Formula  Space group  System  Theory  Remark  Result  lab value
Hf3S5Te  P3m1, No. 156  -  rev-vdW-DF2  -  E_form -1.57 eV atom⁻¹  -
Hf5RhRu4  P4/mmm, No. 123  biaxially strained by -1% in the (001) plane  DFT (PBEsol)  -  volume 16.3 Å³/atom  -
Ga6AsP5  C222, No. 21  -  PET-MAD-S 1.6 (machine-learned potential)  -  bulk modulus B0 75 GPa  -
Zr4HfSiN2  P-6m2, No. 187  -  vdW-DF3-opt2  -  E_form -1.15 eV atom⁻¹  -
ZrNbZn6  Amm2, No. 38  -  DFT (PBEsol)  -  DOS within ~0.4 eV of EF 0.515 states/eV per atom; relative energy E_rel (reference: P4/mmm ordering) 0.119 meV per atom  -
LuBiO4  P21/c, No. 14  +0.5% uniaxial strain parallel to [001]  hybrid DFT (HSE06)  -  lattice parameter a 7.706 angstrom; lattice constant b 5.378 angstrom; c 7.703 angstrom; mass per unit volume 9.399 g/cm^3; average nearest-neighbor distance 2.084 angstrom; shortest Bi nearest-neighbour distance 2.034 angstrom  -
La2RhNiB2N2  P-4m2  -  hybrid DFT (HSE06)  without LO-TO splitting  top zone-centre optical mode 1030 1/cm  -
beta-molybdenum digermanide  I4/mmm, No. 139  -  MACE-MPA-0 (machine-learned potential)  -  volume 15.7 Å³/atom  MoGe2 (Pnma): volume = 15.65 Å³/atom (diffraction)